Simulation summary

We ran HSE06+D3 on Mn3S12Sb4Sm2 (C2/m) (remark: D3 may have made this false; in its own antiferromagnetic order; 4f moments left out) and found that its magnetic moment per atom is 0.00 μB per atom.

Experimentally, Na3PS4 (P-421c) has a volume of 21.44 Å³/atom (300 K, diffraction). We ran B3LYP on tetragonal sodium thiophosphate (P-421c) and found that its cell volume per atom is 22.6 Å^3/atom.

In the lab, CdO (Fm-3m) shows a highest zone-centre phonon of 262 cm⁻¹ (rocksalt, infrared measurements). When CdO (Fm-3m) is calculated with revPBE (remark: without LO-TO splitting), the top zone-centre optical mode is 213 1/cm.

As measured, NaNiO2 (C2/m) has a bulk modulus of 119.6 GPa (monoclinic Jahn-Teller distorted layered, 290 K, high-pressure neutron powder diffraction). When O'3-sodium nickel oxide (C2/m) (after r2SCAN+U structural relaxation) is calculated with RPA, the K0 is 124 GPa.

As measured, V2AlC (P63/mmc) has a bulk modulus of 152 GPa (polycrystal, ultrasonic speeds of sound). When V2AlC MAX phase (P63/mmc) is calculated with PET-OMAD, Reuss's bound at 300 K, on a structure that the potential relaxed and DFT didn't, the K0 is 161 GPa.

We ran PBE on CuLa3O2S3 (Pnma) and found that its computed electronic band gap is 1.00 eV.

When Li2GeO3 (Cmc21) is measured, a = 9.634, b = 5.481, c = 4.843 Å (diffraction, on the paper's own axes). We ran optB88-vdW on Li2GeO3 (lithium metagermanate) (Cmc21) and found that its cell parameter a is 9.621 Å, its unit-cell edge length b is 5.474 Å and its unit-cell parameter c is 4.902 Å.

We ran B3LYP on double perovskite AlCa2O6Ta and found that its electronic contribution to the dielectric constant is 3.81.

Experimentally, La2O2S (P-3m1) has a = 4.051, c = 6.943 Å (hexagonal). We ran revPBE+D3 on hexagonal La2O2S (P-3m1) and found that its cell parameter a is 4.030 Å and its unit-cell parameter c is 6.901 Å.

When La2S3 (Pnma) is measured, the Debye temperature is 317 K (α). We ran vdW-DF-cx on alpha-lanthanum sulfide and found that its longitudinal wave velocity vl is 5.00 km s⁻¹, its speed of sound (shear) is 2.72 km s⁻¹ and its characteristic Debye temperature Θ is 311 K.

In the lab, Lu2O3 (Ia-3) shows a volume of 14.04 Å³/atom (diffraction). When cubic lutetium oxide is calculated with PBEsol, at 300 K with vibrations, on the crystal relaxed again in that, the cell volume per atom is 13.8 Å^3/atom.

Experiment gives Ho (P63/mmc) a = 3.55 Å (hcp, 298 K). We ran revPBE+D3 on hcp holmium and found that its cell parameter a is 3.548 Å and its unit-cell parameter c is 5.516 Å.

We ran BEEF-vdW on alpha-potassium ytterbium tungstate and found that its cell volume per atom is 13.8 Å^3/atom.

In experiments on YVO4 (I41/amd), the band gap is 3.8 eV. When zircon-type yttrium orthovanadate is calculated with r2SCAN0, the computed electronic band gap is 5.69 eV.

In experiments on PbF2 (Fm-3m), the C44 is 24.54 GPa (cubic, single crystal, 300 K). We ran optB86b-vdW on PbF2 (Fm-3m) and found that its elastic stiffness coefficient c33 is 107 GPa, its elastic stiffness coefficient c44 is 20.8 GPa and its elastic stiffness coefficient c66 is 20.8 GPa.

We ran rVV10 on Ba2O11Te2V2 (P21/m) and found that its cell parameter a is 7.528 Å, its unit-cell edge length b is 7.733 Å, its unit-cell parameter c is 9.641 Å and its ∠(a, c) is 93.59 deg.

We ran vdW-DF2 on calcite-type vanadium borate (R-3c) and found that its ΔHf is -2.63 eV atom⁻¹.

Experiment gives Pd2Si (P-62m) a Debye temperature of 337 K (calorimetric, low-temperature specific heat). When Pd2Si (palladium silicide) (P-62m) is calculated with r2SCAN0, the characteristic Debye temperature Θ is 328 K.

In the lab, Li2BeF4 (R-3) shows a formation enthalpy of -2274 kJ/mol (298 K). When Li2BeF4 (FLiBe) (R-3) is calculated with PET-OMat (a learned potential that was trained on PBE), at its own relaxed structure and not DFT's, the ΔHf is -3.12 eV atom⁻¹.

When KIO4 (I41/a) is calculated with r2SCANh, the computed electronic band gap is 4.21 eV.

In the lab, CsAu (Pm-3m) shows a volume of 38.60 Å³/atom (293 K, diffraction). We ran RPBE on CsCl-type CsAu (Pm-3m) and found that its cell volume per atom is 49.2 Å^3/atom.

Experiment gives NiP2 (C2/c) a formation enthalpy of -129.3 kJ/mol (298 K, relative to white phosphorus). When monoclinic nickel diphosphide is calculated with optB88-vdW, the ΔHf is -0.38 eV atom⁻¹.

When B2 RuGa (Pm-3m) is calculated with r2SCAN+rVV10, the magnetic moment per atom is 0.00 μB per atom.

Experiment gives NiSe2 (Pa-3) a formation enthalpy of -108.78 kJ/mol. We ran r2SCAN on pyrite-type nickel diselenide and found that its ΔHf is -0.33 eV atom⁻¹.